## orthorhombic Ir₂PrB₂ (Fddd, #70)
PBE results
B0: 191 GPa

## hexagonal PdYbAs (P6₃/mmc, #194)
PBE results
formation energy: -1.0 eV per atom

## hexagonal AgMgLu (P6̄2m, #189)
r2SCAN results
B0: 67 GPa

## Mg2ZnP2 (P21/c)
HSEsol results
calculated band gap: 1.4 eV

## monoclinic BeHF (C2/m, #12)
r²SCAN+rVV10 results
calculated band gap: 6.1 eV

## tetragonal Cr₂CsS₂F (P4/mmm, #123)
r²SCAN+rVV10 results
current spin polarization along the optimal direction: 20 %
largest altermagnetic band splitting: 1.23 eV
average altermagnetic spin splitting: 0.357 eV
altermagnetic (AM) stabilisation energy ΔE = min(E_non-AM) − min(EAM): 4.1 meV per magnetic atom

## tetragonal ReVTa (I4mm, #107)
r2SCAN results
average volume per atom: 15 Å³/atom

## tetragonal PdBaF₄ (P4₂/mmc, #131)
r²SCAN+rVV10 results
average volume per atom: 20 Å³/atom

## triclinic boric oxide (B₂O₃) (P1, #1)
r2SCAN results
average volume per atom: 7 Å³/atom
measured: B2O3 (P3121): volume = 9.05 Å³/atom (diffraction)

## Nd2Th3O9 (I-4m2)
r2SCAN results
density ρ: 8.49 g/cc
energy relative to competing phases: 54 meV atom⁻¹

## cubic Zn₂RhLi (Fm3̄m, #225)
r2SCAN results
B0: 117 GPa

## tetragonal FeCaSi (P4/nmm, #129)
r²SCAN+rVV10 results
density ρ: 3.61 g/cc
energy relative to competing phases: 62 meV atom⁻¹
cohesive energy (E_coh): 4.35 eV per atom
N(EF): 0.10 per eV per atom

## rhombohedral Eu₉O₆N₂Cl₂ (R3̄m, #166)
PBE results
density ρ: 7.36 g/cc
energy relative to competing phases: 20 meV atom⁻¹
cohesive energy (E_coh): 4.95 eV per atom
N(EF): 1.07 per eV per atom

## monoclinic PtNiHf₂ (P2₁/m, #11)
r2SCAN results
formation energy: -0.9 eV per atom

## monoclinic iron sesquioxide (Fe₂O₃) (C2, #5), transition: Curie
r²SCAN disordered spins, mean field results
mean-field estimate of the Curie point from a disordered-spin calculation: 1001 K

## cubic lutetium stannate (Lu₂Sn₂O₇) (Fd3̄m, #227)
DD-RSH-CAM with spin-orbit coupling results
offset of the lowest direct gap above the band gap calculated with DD-RSH-CAM: 0.00 eV